| Compound | Space group | lab value | Theory | Cell volume per atom [Å³ per atom] |
|---|---|---|---|---|
| BaIn2SiS6 | Cc | - | r²SCAN+rVV10 | 25.6 |
| BaBr4Zn | P-421c | - | r²SCAN+rVV10 | 32.7 |
| CaGa2O4 (calcium gallate) | Fd-3m | CaGa2O4 (P21/c): volume = 13.29 Å³/atom (diffraction) | r²SCAN+U | 11.7 |
| Li2MnSi | P4/nmm | - | DFT (r2SCAN) | 13.9 |
| Hg3Nb2Se4 | Imm2 | - | DFT (r2SCAN) | 24.0 |
| As3LiPt3Ti2 | Imm2 | - | DFT (r2SCAN) | 17.5 |
| Li2MnN | P6/mmm | - | DFT (r2SCAN) | 11.2 |
| RhO2 (rhodium dioxide) | Pa-3 | - | DFT (r2SCAN) | 9.5 |
| GdMnAu2 | R-3m | - | DFT (r2SCAN) | 21.0 |
| BaSn | Pm-3m | BaSn (Cmcm): volume = 38.53 Å³/atom (diffraction) | DFT-PBE | 38.3 |
| KCO2F (potassium fluoroformate) | Pnma | - | PBE0 | 16.6 |
| cubic EuHfO3 | - | - | DFT (r2SCAN) | 13.9 |
| TaZnAl | P4122 | - | DFT (r2SCAN) | 14.9 |
| CsCu3S2 | P-3m1 | - | DFT-PBE | 28.6 |
| F7KMo2 | P2/m | - | DFT (r2SCAN) | 17.4 |
| orthorhombic potassium dihydrogen arsenate | - | - | r²SCAN+rVV10 | 12.6 |
| LiZnAs (lithium zinc arsenide) | P63mc | - | DFT (r2SCAN) | 17.0 |
| BSTa | R3m | - | r²SCAN+rVV10 | 13.9 |
| CuP2ScSe6 | P31c | - | DFT-PBE | 28.0 |
| CsF6Ir | I-4m2 | - | DFT (r2SCAN) | 22.1 |
| Na2ZrS3 | C2/m | - | r²SCAN+D3 | 20.5 |
| BaSnF6 (barium hexafluorostannate) | R-3 | - | DFT (r2SCAN) | 14.6 |
| FeCrF6 | Imma | - | r²SCAN+U | 16.9 |
| Ni9WZr2 | P-4m2 | - | DFT (r2SCAN) | 12.6 |